Calculated properties

DFT (LDA) gives a neutral Ba vacancy defect (next to 9 Ba, 1 In and 3 Mg) in Ba6Mg2In [Fmmm] (27-atom cell, chemical potentials of the pure elements) (remark: doubtful: it includes the strain energy of another functional's geometry) a defect formation energy of 2.06 eV.

DFT (r2SCAN) predicts that SmTl [Pm-3m] has a mean Fermi speed of 1.025 10⁵ m/s and a largest atomic spin magnetic moment of 5.426 μB.

DFT (r2SCAN) gives Ba2GeSe4 [P2_1/m] a lattice parameter a of 7.101 angstrom, a unit-cell edge length b of 7.139 angstrom and a c-axis length of 9.202 angstrom. When it is measured, a = 6.996, b = 7.094, c = 9.174 Å (diffraction structure determination, on the paper's own axes).

DFT (r2SCAN) gives a neutral K self-interstitial in KNiIrCl6 [P312] (supercell of 27 atoms) a total magnetic moment per cell of 5 μB and a largest atomic spin magnetic moment of 1.441 μB.

DFT-PBEsol gives the In3GaPSb3 (010) surface [Cm] (t_film = 11.1 Å) a conduction band minimum below the vacuum level of 4.05 eV.

hybrid DFT (HSE06) gives a neutral Sn antisite on the Ge site (site 1 of 2) in SnSiGe2 [C222] (supercell of 24 atoms) a calculated largest energy gap near the Fermi level of 0.798 eV and a calculated HOMO-LUMO energy gap ΔE_HL of 0.798 eV.

DFT-PBEsol predicts that a neutral interstitial He atom in Ag3SeF2 [Immm] (supercell of 30 atoms) has a largest displacement of a host atom of 0.836 angstrom.

hybrid DFT (HSE06) predicts that the BaFeSi3 (100) surface [I4mm] (t_film = 10.6 Å) (remark: doubtful) has a WF of 3.14 eV.

AM05 predicts that Bi at the Pb position in MgPbF6 [R-3] (on 1 of 4 sublattice sites) (remark: doubtful: it includes the strain energy of another functional's geometry) has a substitution energy of -0.26 eV.

r²SCAN+rVV10 predicts that the Ta2WMoP4 (11-20) surface [P-6m2] (t_film = 8.1 Å) has a WF of 4.47 eV.

DFT-PBEsol gives a neutral C vacancy defect (site 1 of 4) in Hf6TiC7 [R-3m] (supercell of 42 atoms) (remark: doubtful: it relaxed to a cell whose proportions differ from the given one's by over 8%) a N(E) within ~0.4 eV of E_F of 0.185 states/eV per atom.

DFT (r2SCAN) gives Ca3ScCu4 [P4/mmm] a lattice parameter a of 3.444 angstrom, a c-axis length of 14.00 angstrom, a mass density of 4.195 g/cm³, a mean nearest-neighbour (NN) spacing of 2.910 angstrom and an average distance from Cu to its 8 nearest neighbors of 2.974 angstrom.